We ran DFT-LDA on CO2 (Cmce) (at 1 GPa) and found that its lowest optical phonon at the zone centre (negative if imaginary) is 96.21 cm⁻¹.
We ran DFT (PBEsol) on monoclinic potassium mercury selenide (KHgSe) (C2/m) and found that its density is 5.843 g/cm³, its mean distance to the nearest neighbour is 2.926 Å, its lattice constant a is 11.27 Å, its lattice constant b is 4.445 Å, its lattice constant c is 7.362 Å and its β of the conventional cell is 100.7 °.
We ran PET-OMAD-S (machine-learned potential) on orthorhombic Ga7N3As3Sb (Imm2) and found that its bulk modulus is 92 GPa.
When tetragonal scandium indium gallium nitride (Sc4In2GaN7) (I4mm) (uniaxially strained by +2.4% along [001]) is calculated with PET-OMAD-S (machine-learned potential), the volume is 12 Å³ per atom.
We ran DFT (PBEsol) on monoclinic lead zinc tin sulfide (Pb2ZnSn3S6) (C2/m) (remark: doubtful: the gap is so narrow that the bands may be inverted) and found that its mean electron mass is 0.14 electron masses.
When ZnAl2O4 spinel ((111) biaxial strain, ε = +3.6%) is calculated with evGW0@PBEsol, the theoretical band gap is 6.0 eV.
We ran LDA (VWN) on YPO4 (I41/amd) and found that its theoretical band gap is 0.0 eV. Experiment gives it an optical gap of 8.55 eV (powder, 7 K, exciton peak in VUV luminescence excitation spectrum).
We ran BEEF-vdW on Ca2MgCo2 (Immm) (on the lattice of Ca2MgRh2) and found that its density of states within about 0.2 eV of the Fermi level is 0.999 states/eV per atom, its spin polarisation near the Fermi level is -55.21 % and its largest spin moment on one atom is 1.161 μB.
We ran HSE03 on hexagonal tungsten telluride (WTe2) (P-6m2) ((0001) biaxial strain, ε = -1%) and found that its theoretical smallest direct gap is 1.381 eV.
We ran r2SCAN meta-GGA on cubic intermetallic NiIr3Ga4 (Im-3m) and found that its volume is 14 Å³ per atom.
When tetragonal sodium mercury gallium oxide (NaHg2GaO4) (I-42m) is calculated with r2SCAN meta-GGA, the energy of formation is -1.1 eV per atom.
We ran MVS on AlIn2Se3 (P1) (+3.6% uniaxial strain along [010]) and found that its theoretical smallest direct gap is 1.994 eV.